Simulation summary

crystal & space group & case & method & result & measured \\
\hline
LaPt2As2 & P4/nmm & - & DFT (r2SCAN) & density 11.38 g/cm³; energy above the lowest-energy combination of other phases 69 meV/atom; cohesive energy 5.23 eV per atom; density of states at the Fermi level 0.26 per eV per atom & - \\
NaMgVO4 & No. 148 & - & DFT (r2SCAN) & density 2.80 g/cm³; energy above the lowest-energy combination of other phases 9 meV/atom; cohesive energy 5.35 eV per atom & - \\
Cs2Cd7Te8 & No. 1 & - & hybrid DFT (HSE06) & computed band gap E_g 1.81 eV & - \\
K2HfS3 & C2/m & - & DFT (r2SCAN) & atomic volume 25.1 A^3/atom & - \\
WZ InP & - & - & DFT (r2SCAN) & atomic volume 25.8 A^3/atom & InP (F-43m): volume 25.41 Å³/atom (diffraction) \\
Cs4SrSb2 & No. 122 & - & DFT-PBE & magnetic moment per atom 0.00 μB per atom & - \\
Ca7Zr3Sb2O18 & P21/c & - & DFT (r2SCAN) & magnetic moment per atom 0.00 μB per atom & - \\
Rh3Ge & No. 221 & - & DFT (r2SCAN) & atomic volume 13.8 A^3/atom & - \\
GaTaO4 & No. 12 & - & DFT (r2SCAN) & r2SCAN-calculated ε_inf 3.95 & - \\
MgSO3·5H2O & P1 & no spin & r2SCAN+rVV10 & atomic volume 8.3 A^3/atom & - \\
Th2N2Se & No. 164 & - & DFT-PBE & formation energy -1.92 eV per atom & - \\
Ti3Ru & No. 225 & - & DFT-PBEsol & largest local moment 0.67 μ_B; magnetization 0.00 T; absolute DOS spin polarization at E_F 0.0 %; energy of the lowest non-ferromagnetic order relative to the ferromagnetic state -15 meV per magnetic atom & - \\
SrCoO2 & No. 63 & - & r2SCAN+U & density 5.39 g/cm³ & - \\
Cs2NaGaP2 & No. 72 & - & hybrid DFT (HSE06) & computed direct gap E_g^dir 2.20 eV & - \\
Ti4TaSi3 & I4/mcm & - & DFT-PBE & formation energy -0.70 eV per atom & - \\
LaTa7N2 & No. 123 & - & DFT (r2SCAN) & formation energy -0.34 eV per atom & - \\